With HISS, we obtain for Mg2CdZnSe4 [I-42m, No. 121] a calculated minimum direct band gap of 3.067 eV. With DFT (r2SCAN), we obtain for the (010) surface of Rb2PdO2 [Cmc21] (16.8 Å film) a calculated minimum direct band gap of 0.742 eV. Calculations on RbNaMgO2 [C2/c, No. 15] with hybrid DFT (HSE06) yield a calculated minimum direct band gap of 4.223 eV. Calculations on ScAgF4(110) [P2_1/c, No. 14] (9.7 Å film) with HISS yield a calculated minimum direct band gap of 5.134 eV. With hybrid DFT (HSE06), we obtain for the (10-10) surface of AgF [P63/mmc] (10.6 Å film) (remark: doubtful) a calculated minimum direct band gap of 1.428 eV. Experimentally, bulk AgF (Fm-3m) has a smallest direct gap of 4.63 eV (single crystal, direct transition at zone centre). With hybrid DFT (HSE06), we obtain for Ca2Ti2SnO8(110) [C2/m, No. 12] (5.3 Å film) a calculated minimum direct band gap of 4.965 eV. Calculations on Ta2TiSiC4(11-20) [P3m1, No. 156] (4.9 Å film) with DFT (r2SCAN) yield a calculated minimum direct band gap of 0.462 eV. With hybrid DFT (HSE06), we obtain for the (110) surface of Ag2HgGeS2Se2 [Fmm2] (14.4 Å film) a calculated minimum direct band gap of 1.356 eV. With DFT (PBEsol), we obtain for MgTl2SiTe4 [I-42m, No. 121] a calculated minimum direct band gap of 0.415 eV. With hybrid DFT (HSE06), we obtain for ZnCN2 [R-3m] a calculated minimum direct band gap of 4.707 eV. Calculations on UCdO4(010) [Cmmm, No. 65] (10.6 Å film) with HSEsol yield a calculated minimum direct band gap of 3.797 eV. With r²SCAN+D3(BJ)-ATM, we obtain for Ga2Ti2O7(010) [P2_1/c, No. 14] (14.7 Å film) a calculated minimum direct band gap of 3.436 eV. Calculations on a 2D sheet of YTeBr [Pmmn, No. 59] (1 layer) with rVV10 yield a calculated minimum direct band gap of 1.494 eV. With hybrid DFT (HSE06), we obtain for Ga5NP3As(11-20) [R3m, No. 160] (5.6 Å film) a calculated minimum direct band gap of 1.228 eV. With DFT (r2SCAN), we obtain for a thin (110)-oriented layer of calcium metastannate (about 12 Å thick (on the ordered crystal's own axes), with Sr for the outermost Ca) (remark: doubtful: the cells may differ in a second way, such as a distortion that only some of them made, so their differences needn't come from the stated change) a calculated minimum direct band gap of 2.650 eV. Calculations on CdZn2S3(100) [Imm2, No. 44] (9.7 Å film) with DFT (PBEsol) yield a calculated minimum direct band gap of 2.021 eV. With HISS, we obtain for BaCeN2 [P6_3/mmc, No. 194] a calculated minimum direct band gap of 2.002 eV. With hybrid DFT (HSE06), we obtain for the (010) surface of CuCd2InSe4 [Cm] (10.5 Å film) a calculated minimum direct band gap of 1.420 eV. Measurements on bulk CuCd2InSe4 (alloy, F-43m) find a band gap of 1.05 eV. Calculations on uranium difluoride dioxide [R-3m, No. 166] with rVV10+SOC yield a calculated minimum direct band gap of 1.699 eV. Calculations on a 2D sheet of Pb2CdO2Cl2 [C2/m, No. 12] (1 layer) with GW (G₀W₀@PBE) yield a calculated minimum direct band gap of 5.053 eV. With hybrid DFT (HSE06), we obtain for Sr2BeP2 [Cmc2_1, No. 36] (remark: doubtful) a calculated minimum direct band gap of 1.301 eV. With GLLB-SC, we obtain for WMoS2Te2 [Pm] a calculated minimum direct band gap of 1.321 eV. Calculations on a 2D sheet of SnGeS2Se2 [Cm, No. 8] (2 layers) with TM yield a calculated minimum direct band gap of 0.492 eV. With HISS+SOC, we obtain for Cs2Zn2STe2(110) [C2/m, No. 12] (12.4 Å film) a calculated minimum direct band gap of 3.096 eV.